Simulation summary

CaMgGe in P4/nmm | r²SCAN | average volume per atom: 23.6 A^3/atom
Cs₂CeBr₆ in P3̄1m | r²SCAN+rVV10 | average volume per atom: 45.7 A^3/atom
pyrite-type zinc diselenide | r²SCAN+rVV10 | hot-electron cooling rate −dE/dt from polar LO-phonon emission: 0.729 eV/ps | inverse polar-phonon emission rate of hot electrons: 17.2 fs | hot-electron effective mass: 0.563 m_e | Fröhlich cooling rate of a hot hole: 0.734 eV/ps | inverse POP emission rate of hot holes: 17.1 fs | effective mass of hot holes: 0.475 m_e
TlBe₂(BO₃)F₂ in R32 | r²SCAN | average volume per atom: 12.4 A^3/atom; vs observed: volume = 12.60 Å³/atom (293 K, diffraction)
NaInTe₂ in I4/mcm | r²SCAN | smallest direct gap of the r2SCAN band structure underlying the model: 1.13 eV
lead chloroiodide in C2/m | r²SCAN+rVV10 | density: 6.40 g/cm3 | decomposition energy ΔE_d (compound minus competing phases): 37 meV atom⁻¹ | cohesive energy: 3.02 eV per atom
ordered BiI₀.₅Br₀.₅ in C2/m | r²SCAN+D4 | minimum splitting between the top two valence bands near the VBM: 0.31 eV | hole effective mass in the lightest direction: 0.40 m_e | hole effective mass in the heaviest direction: 4.43 m_e | energy separation to the next band at the valence band maximum: 0.41 eV | limited DOS effective mass of electrons: 0.33 m_e
TlLaTe₂ in R3̄m | r²SCAN | electronic contribution to the dielectric constant: 8.37
MgBe₂Cl₆ in C2 | r²SCAN, of the electrons alone, at long wavelengths | n_max − n_min: 0.025 | index of refraction: 1.674
CaMg₂As₂ in P3̄m1 | G0W0@r²SCAN | smallest direct quasiparticle gap from G0W0 on top of r2SCAN: 2.87 eV | E_g,dir − E_g (G0W0 on r2SCAN): 0.37 eV
Sc₂Os₃Si in P6₃/mmc | r²SCAN | density: 11.89 g/cm3 | decomposition energy ΔE_d (compound minus competing phases): 106 meV atom⁻¹ | cohesive energy: 6.73 eV per atom | D(E_F): 0.74 per eV per atom
Ba₃Au₂F₄ in Cmmm | r²SCAN+rVV10 | net magnetic moment μ: 0.00 μB per atom
PbY₄Ge₃O₁₄ in R3̄m | DD-r²SCANH with spin-orbit coupling | excess of the smallest direct bandgap over the fundamental bandgap at the DD-r2SCANH level: 0.01 eV
Tb₃Rh₄In in P4/mmm | a learned potential, Reuss's bound at 300 K, on a structure that the potential relaxed and DFT didn't | K_R (300 K, MLIP): 119.3 GPa
rubidium silver bismuth chloride in Fm3̄m | r²SCAN+rVV10 | heat of formation: -1.58 eV per atom
mercury dibromide in I4̄2d | r²SCAN+rVV10 | heat of formation: -0.49 eV per atom; vs observed: HgBr2 (Cmc21): formation enthalpy = -40.8 kcal/mol (single crystal, 298 K)
tantalum oxide phosphate in P4̄m2 | r²SCAN | density: 5.91 g/cm3 | cohesive energy: 6.43 eV per atom
NaScTi₂O₆ in P2₁/m | HSE06 (remark: without LO-TO splitting) | highest optical phonon frequency at Γ: 833 cm^-1
Mg₂Cu in Fddd | r²SCAN+rVV10 | energy width of the hyperbolic regime: 0.00 eV | chroma in the L*a*b* color space: 3 | L* value: 94 | CIELAB a*: -1 | b* component in CIE L*a*b* color space: 3 | lowest principal plasma energy: 5.22 eV
TaMoSe₃Br in P3m1 | HSE06 | calculated direct band gap: 0.75 eV
NaCa2N in Cmcm | r²SCAN | density: 1.80 g/cm3 | decomposition energy ΔE_d (compound minus competing phases): 55 meV atom⁻¹ | cohesive energy: 3.13 eV per atom | D(E_F): 0.34 per eV per atom
YPbH₂ in P6₃/mmc | r²SCAN | average volume per atom: 16.6 A^3/atom
lithium aluminum disulfide in P2/m | r²SCAN | density: 2.14 g/cm3
BaSrTi2O6 in Cm | r²SCAN | highest longitudinal piezoelectric stress constant: 9.11 C m⁻² | maximum longitudinal piezoelectric strain coefficient: 188.5 pC/N | g_33,max: 79.9 mV m/N | largest shear piezoelectric strain constant: 396.0 pC/N | piezoelectric d coefficient for hydrostatic loading: 29.2 pC/N | max. k_t²: 45.2 %